Calculated properties

Calculations on cubic indium(III) phosphide (space group F-43m) (+1.8% shear, axes [001] and [110]) with r2SCAN+D3(BJ) yield a theoretical band gap of 1.03 eV. As measured, unstrained InP (F-43m) has a band gap of 1.42 eV (Varshni fit to 0 K).
With PET-MAD-S 1.6 (machine-learned potential), we obtain for monoclinic CSi<sub>2</sub>Ge<sub>2</sub> (space group Cm) a formation enthalpy of 0.27 eV per atom.
With DFT (LDA), we obtain for 3R beta-CuCNS a cell volume per atom of 15.9 Å³/atom. Experiment gives CuCNS (Pbca) a volume of 16.53 Å³/atom (diffraction).
Calculations on trigonal Mg<sub>6</sub>IrPd<sub>2</sub> (space group P-3m1) with DFT-HSE06 yield a density of electronic states g(E) within roughly 0.2 eV on either side of the Fermi level of 0.310 states/eV per atom.
With DFT-PBEsol, we obtain for rhombohedral ZrSn<sub>5</sub>N<sub>8</sub> (space group R-3m) a C<sub>13</sub> of 104.4 GPa, a C<sub>33</sub> of 311.4 GPa, a C<sub>44</sub> of 82.20 GPa, a Poisson's ratio ν<sub>H</sub> in the Hill approximation of 0.282, an aggregate compressional wave velocity V<sub>P</sub> of 6.516 km/s and a shear sound speed (polycrystalline) of 3.590 km/s.
Calculations on hexagonal RbAlPH (space group P6<sub>3</sub>mc) with DFT-PBEsol yield a CBM effective mass of 0.43 m_0.
Calculations on rhombohedral nickel carbide ((0001) biaxial strain, ε = +2.4%) with DFT-PBEsol yield a minimum optical phonon frequency ω<sub>min</sub> at the Γ point (imaginary modes negative) of 126.5 cm⁻¹.
With DFT-HSE06, we obtain for rhombohedral MgLa<sub>2</sub>ZrO<sub>6</sub> (space group R-3) a theoretical density of 6.195 g/cm^3, an average nearest-neighbour interatomic distance of 2.134 Å, a unit-cell edge length a of 5.741 Å, a lattice constant c of 13.79 Å and a mean bond length between the Zr site and its 6 nearest neighbours of 2.078 Å.
With PET-MAD-S 1.6 (machine-learned potential), we obtain for trigonal SrLaPt<sub>2</sub>P<sub>2</sub> (space group P-3m1) a minimum optical phonon frequency ω<sub>min</sub> at the Γ point (imaginary modes negative) of 58.49 cm⁻¹.
With rSCAN, we obtain for tetragonal MgCu<sub>2</sub>GeSe<sub>4</sub> (space group I-42m) a CBM effective mass of 0.09 m_0.
With PET-OMAD-S (machine-learned potential), we obtain for Cd4Te3S (space group P-43m) a formation enthalpy of -0.42 eV per atom.
Calculations on cubic Ni<sub>4</sub>InGe<sub>3</sub> (space group Im-3m) with optB86b-vdW yield a density of electronic states g(E) within roughly 0.2 eV on either side of the Fermi level of 0.513 states/eV per atom.
With HSE12, we obtain for tetragonal YSc<sub>2</sub>InN (space group P4/mmm) (uniaxial [110] strain of -0.75%) (remark: without LO-TO splitting) a highest phonon wavenumber at q = 0 (without LO–TO splitting) of 479 cm⁻¹.
With MACE-MPA-0 (machine-learned potential), we obtain for rhombohedral LaCuZn<sub>2</sub> (space group R3m) a cell volume per atom of 20.6 Å³/atom.
With PET-MAD-S 1.6 (machine-learned potential), we obtain for hexagonal SrCuSn (space group P6<sub>3</sub>/mmc) a cell volume per atom of 27.1 Å³/atom.
Calculations on Ba2CuNiO4 (space group C2/m) (-3% biaxial strain in the (001) plane) with DFT-HSE06 (remark: without LO-TO splitting) yield a highest phonon wavenumber at q = 0 (without LO–TO splitting) of 599 cm⁻¹.
With mTASK, we obtain for PbAt2 (space group P63mc) (+2.4% uniaxial strain along [11-20], other dimensions held) a theoretical band gap of 3.02 eV.
With DFT-PBEsol, we obtain for hexagonal RbZnAs (space group P-6m2) a theoretical E<sub>g</sub> (direct) of 0.338 eV.
Calculations on monoclinic CaSF (space group C2/m) (same cell size and shape as BaSF) with SOGGA yield a theoretical band gap of 1.73 eV.
Calculations on tetragonal GdIr<sub>2</sub>Si<sub>2</sub> (space group I4/mmm) ((001) biaxial strain, ε = -2%) with DFT-PBEsol yield a net spin moment of 0.00 μ_B/atom.
With r2SCAN+D4, we obtain for cubic K<sub>3</sub>SeO<sub>4</sub>H (space group P-43m) a formation enthalpy of -1.28 eV per atom.
Calculations on rhombohedral PRhF<sub>6</sub> (space group R-3) with WC yield a largest local magnetic moment (spin contribution) of 1.764 Bohr magnetons.
With DFT-r2SCAN, we obtain for HgMgSe2 (space group Pmc21) a theoretical band gap of 1.14 eV.
With HLE17, we obtain for rhombohedral YCoF<sub>6</sub> (space group R-3) a theoretical band gap of 0.93 eV.